At the DFT (PBEsol) level, hexagonal close-packed Ti shows a longitudinal speed of sound of 6.19 km/s, a transverse speed of sound of 3.15 km/s and a Debye temperature of 411 K. Experiment gives it a longitudinal speed of sound of 6260 m/s (hcp), a transverse speed of sound of 3182 m/s (293 K) and a Debye temperature of 425 K (calorimetric, from low-temperature specific heat, critically selected value).

At the HSE06 hybrid DFT level, rock-salt EuSe (Fm-3m) (on the r2SCAN+rVV10 structure) shows a calculated band gap of 0.56 eV. Experimentally, it has a band gap of 1.8 eV (NaCl structure, 4f7 to 4f6(5d6s) gap).

According to optB88-vdW, rutile-type CrO₂ has a spin moment of Cr of 1.74 μB.

According to RPBE, CeMoO4Cl (Pc) has a net moment of 0.14 μB per atom.

At the HSEsol level, BaSO₄ (Pnma, no. 62) shows a static permittivity of 12.3. As measured, BaSO4 (Pnma) has a static permittivity of 7.7 (barite, single crystal, principal axis 3).

According to r2SCAN+D3, Sn₂K₂S₅ (C2/c, no. 15) has a volume of 26.1 Å³ per atom.

At the RPBE level, zircon-type LuPO₄ shows a lattice constant a of 6.976 Å and a lattice constant c of 6.029 Å. Experimentally, it has a = 6.792, c = 5.954 Å (diffraction).

At the rVV10 level, marshite (CuI) shows an elastic constant C33 of 51.9 GPa, an elastic constant C44 of 20.1 GPa and an elastic constant C66 of 20.1 GPa. In the lab, it shows a C44 of 18.2 GPa (sphalerite).

According to AM05, BaSnS2 (P21/c) has a volume of 28.9 Å³ per atom. As measured, it has a volume of 28.57 Å³/atom (diffraction).

At the PBE0 level, Ag2PdO2 (Immm) shows a calculated band gap of 1.69 eV.

At the revTPSS level, CuSe₃Br (Pmna, no. 53) shows an energy of formation of -0.09 eV per atom.

According to revPBE+D3, rock-salt CaTe has an energy of formation of -1.71 eV per atom. Experiment gives it a formation enthalpy of -65 kcal/mol (NaCl type, 298 K).